In4La5Sr (P4/mmm) / r²SCAN / lattice constant a 3.955 Å / lattice constant c 22.07 Å / density 5.970 g/cm³ / mean distance to the nearest neighbour 3.450 Å / shortest distance between two atoms 3.360 Å
VMo2Se2Te4 (P3m1) / r2SCAN+rVV10 / lattice constant a 3.478 Å / lattice constant c 21.23 Å
Ti3Hf3C2N4 (P3m1) / r²SCAN / lattice constant a 3.137 Å / lattice constant c 15.28 Å
HfO2 (hafnium(IV) oxide) (Pca2_1), substitutional W on the Hf site (W_Hf), site fraction 1/8 / r²SCAN / lattice constant a 5.226 Å / lattice constant b 5.021 Å / lattice constant c 5.046 Å / mean distance from the doped site to its 7 nearest neighbours 2.109 Å / change in volume per atom -0.838 %
ScLuY2O6 (P-6m2), substitutional S on the O site (S_O) (next to 3 Lu), site fraction 1/18 / r²SCAN / lattice constant a 3.709 Å / lattice constant c 12.19 Å / mean distance from the doped site to its 3 nearest neighbours 2.411 Å / change in volume per atom 3.218 %
SnGa2Mn2, thin (0001)-oriented layer, ~15 Å thick, indexed on the ordered crystal's axes / GGA-PBEsol / lattice constant a 4.338 Å / mean distance to the nearest neighbour 2.515 Å / height between the outermost atoms 13.69 Å
In4NP3 (P3m1) / r²SCAN / lattice constant a 4.020 Å / lattice constant c 13.19 Å / density 5.093 g/cm³ / mean distance to the nearest neighbour 2.406 Å / shortest distance between two atoms 2.169 Å
SmKS2 (R-3m) / GGA-PBEsol / lattice constant a 4.108 Å / lattice constant c 21.57 Å; vs experiment: a = 4.117, c = 21.888 Å (293 K, diffraction)
Ga3FeSc (Pm-3m), substitutional Zn on the Ga site (Zn_Ga) (10-fold site), site fraction 1/18 / r²SCAN / lattice constant a 6.155 Å / mean distance from the doped site to its 10 nearest neighbours 2.712 Å / change in volume per atom 2.191 %
Ag2SiSe3 (Cm) / r²SCAN / lattice constant a 7.405 Å / lattice constant b 12.08 Å / lattice constant c 3.883 Å / density 5.400 g/cm³ / mean distance to the nearest neighbour 2.398 Å / mean distance from Ag to its 4 nearest neighbours 2.648 Å
ZrBi2CaO6 (R3), substitutional Cd on the Bi site (Cd_Bi) (site 2 of 2), site fraction 1/8 / r²SCAN / lattice constant a 5.859 Å / lattice constant c 14.93 Å / mean distance from the doped site to its 6 nearest neighbours 2.392 Å / change in volume per atom -2.101 %
Ca3Sr4 (I4/mmm) / r²SCAN / lattice constant a 4.699 Å / lattice constant c 31.99 Å / density 2.214 g/cm³ / mean distance to the nearest neighbour 3.968 Å / shortest distance between two atoms 3.866 Å
HRhS2, P substituting for S (4-fold site) in a sheet, 1 in 16 / r²SCAN / lattice constant a 3.549 Å / lattice constant b 4.608 Å / height between the outermost atoms 6.253 Å / mean distance from the doped site to its 4 nearest neighbours 2.305 Å / change in area per atom -0.470 %
Al3Co2RhHf3, thin (10-10)-oriented layer, ~12 Å thick, indexed on the ordered crystal's axes / GGA-PBEsol / lattice constant a 3.376 Å / lattice constant b 6.918 Å / mean distance to the nearest neighbour 2.513 Å / height between the outermost atoms 10.45 Å
ZnSiO3 (zinc metasilicate) (Ibam), substitutional Te on the Si site (Te_Si), site fraction 1/8 / GGA-PBEsol / lattice constant a 9.219 Å / lattice constant b 10.54 Å / lattice constant c 5.699 Å / mean distance from the doped site to its 4 nearest neighbours 1.957 Å / change in volume per atom -1.198 %
GaZn2CuTe4 (I-42m) / r²SCAN / lattice constant a 6.073 Å / lattice constant c 12.12 Å
TlSe-type thallium monosulfide, substitutional Zn on the Tl site (Zn_Tl) (4-fold site), site fraction 1/16 / r²SCAN / lattice constant a 7.771 Å / lattice constant c 6.841 Å / mean distance from the doped site to its 4 nearest neighbours 2.395 Å / change in volume per atom -3.337 %
Al3NPAs (P1), substitutional Si on the P site (Si_P) (site 2 of 2), site fraction 1/8 / r²SCAN / lattice constant a 3.642 Å / lattice constant b 6.038 Å / lattice constant c 9.649 Å / mean distance from the doped site to its 4 nearest neighbours 2.386 Å / change in volume per atom 0.227 %
InZnRbAs2 (C2/m) / r²SCAN / lattice constant a 13.77 Å / lattice constant b 4.301 Å / lattice constant c 9.983 Å
Al3GaBAs5 (R3m) / r²SCAN / lattice constant a 3.902 Å / lattice constant c 47.97 Å
InPtCoHf (R3m), substitutional Ge on the In site (Ge_In), site fraction 1/8 / GGA-PBEsol / lattice constant a 4.503 Å / lattice constant c 11.01 Å / mean distance from the doped site to its 8 nearest neighbours 2.650 Å / change in volume per atom -0.914 %
In2GeSTe2 (I4mm) / r²SCAN / lattice constant a 4.248 Å / lattice constant c 17.87 Å / density 6.072 g/cm³ / mean distance to the nearest neighbour 2.790 Å / shortest distance between two atoms 2.503 Å
Cd8S5SeTe2 (Pmm2), substitutional As on the Te site (As_Te), site fraction 1/4 / r²SCAN / lattice constant a 4.229 Å / lattice constant b 8.537 Å / lattice constant c 12.24 Å / mean distance from the doped site to its 4 nearest neighbours 2.617 Å / change in volume per atom -1.519 %
GaPd12Mg3 (P4/mmm) / GGA-PBEsol / lattice constant a 3.910 Å / lattice constant c 15.45 Å